Computed values

With r2SCAN, we obtain for Pb2TmSbO6 [#148] an ε(0) of 107. Calculations on RbNbOCl4 [#5] with r2SCAN+rVV10 yield an ε(0) of 6. With r2SCAN, we obtain for alpha-KNO3 [#62] an ε(0) of 4. In the lab, it shows a static permittivity of 4.37 (powder, 293 K, radio-frequency dielectric measurement). With r2SCAN+rVV10, we obtain for TlAgSe [Cmce] an ε(0) of 32. With r2SCAN+D4, we obtain for Te2O3F2 [#2] an ε(0) of 14. Calculations on SiO2 [Cc] with r2SCAN+rVV10 yield an ε(0) of 4. As measured, SiO2 (phase not stated) has a static permittivity of 3.9. With r2SCAN+rVV10, we obtain for NaScS2 [#166] an ε(0) of 14. Calculations on Zn(SeCN)2 [#82] with r2SCAN+rVV10 yield an ε(0) of 5. With r2SCAN+rVV10, we obtain for BiGaSe3 [#8] an ε(0) of 18. Calculations on Mg(BF4)F [#36] with r2SCAN+rVV10 yield an ε(0) of 4. With r2SCAN, we obtain for KNa2PO4 [I-42m] an ε(0) of 6. Calculations on NaLuF4 [#14] with r2SCAN yield an ε(0) of 8. Calculations on GeSb2O5 [#15] with PBEsol yield an ε(0) of 24. With r2SCAN, we obtain for monazite-type BiPO4 [P21/c] an ε(0) of 46. With PBE, we obtain for Cu3TaTe4 [#215] an ε(0) of 9. With HSE06, we obtain for Sc(CN2)F [#12] an ε(0) of 8. With r2SCAN+rVV10, we obtain for LiSCN [#59] an ε(0) of 9. Calculations on ZnInSbTe [#160] with r2SCAN+rVV10 yield an ε(0) of 13. With r2SCAN+rVV10, we obtain for Na3BN2 [#12] an ε(0) of 11. With r2SCAN, we obtain for TaO(AsO4) [#9] an ε(0) of 31. Calculations on ZnPt(CN)4 [#119] with r2SCAN yield an ε(0) of 4. Calculations on MgBe2P2 [P-3m1] with r2SCAN+rVV10 yield an ε(0) of 16. Calculations on fergusonite LuNbO4 [#15] with r2SCAN yield an ε(0) of 20. In experiments on it, the static permittivity is 17.4 (ceramic, microwave frequency (GHz)). With r2SCAN+rVV10, we obtain for TlLuTe2 [R-3m] an ε(0) of 21.